[r2SCAN+rVV10] K-Ca-Mg-Bi compound K2CaMgBi2 (Pmc21): V/N = 33.2 Å^3/atom
[r2SCAN+U] Sm2MgCoO6 (P21/c): V/N = 11.1 Å^3/atom
[DFT-r2SCAN] BaP2N4 (P-31m): V/N = 13.2 Å^3/atom
[DFT-r2SCAN] Ba-Ir-In compound BaIrIn4 (Cmcm): V/N = 25.8 Å^3/atom; vs lab value: BaIrIn4 (Pmma): volume = 25.03 Å³/atom (273 K, diffraction)
[DFT-HSE06] HfLuNS2 (P21/c): V/N = 17.7 Å^3/atom
[DFT-r2SCAN] lithium sulfide (P4/nmm): V/N = 14.7 Å^3/atom; vs lab value: Li2S (Fm-3m): volume = 15.62 Å³/atom (diffraction)
[DFT-PBE] ZnHfB2O6 (R3): V/N = 10.2 Å^3/atom
[r2SCAN+U] manganese aluminum chromium oxide Mn3Al4Cr2O12 (I41/amd): V/N = 10.2 Å^3/atom
[r2SCAN+rVV10] Rb-Bi compound RbBi (P21/c): V/N = 44.2 Å^3/atom
[DFT-PBE] UH2(BH4) (P-3m1): V/N = 9.4 Å^3/atom
[DFT-r2SCAN] yttrium palladium arsenide YPdAs (P63/mmc): V/N = 20.0 Å^3/atom
[r2SCAN+rVV10] LaBiO2Te (Cmcm): V/N = 21.0 Å^3/atom
[r2SCAN+rVV10] cesium molybdenum iodide CsMoI4 (C2/m): V/N = 42.7 Å^3/atom
[DFT-r2SCAN] CaAl2Si2O8 (P-3c1): V/N = 12.8 Å^3/atom; vs lab value: CaAl2Si2O8 (P-1): volume = 12.86 Å³/atom (diffraction)
[r2SCAN+rVV10] Ba3AsN (Pnma): V/N = 30.9 Å^3/atom
[DFT-r2SCAN] strontium manganese palladium arsenide SrMnPdAs2 (P4/mmm): V/N = 21.3 Å^3/atom
[rev-vdW-DF2] AcIBr2 (P21/m): V/N = 35.4 Å^3/atom
[DFT-r2SCAN] MgCu2 (Fd-3m): V/N = 14.0 Å^3/atom; vs lab value: volume = 14.42 Å³/atom (diffraction)
[DFT-r2SCAN] Sc-Nb-Os compound ScNbOs2 (Fm-3m): V/N = 16.1 Å^3/atom
[r2SCAN+U] lithium manganese titanium oxide LiMnTiO4 (C2/c): V/N = 10.6 Å^3/atom
[DFT-r2SCAN] potassium gallium hydride KGaH2 (Cmcm): V/N = 18.0 Å^3/atom
[DFT-PBE] chromium osmium boride CrOsB8 (P21212): V/N = 7.9 Å^3/atom
[DFT-r2SCAN] FeB-type thorium monosilicide: V/N = 24.4 Å^3/atom; vs lab value: volume = 24.08 Å³/atom (diffraction)
[DFT-r2SCAN] Li5Nb3O6F2 (Cm), no spin: V/N = 10.8 Å^3/atom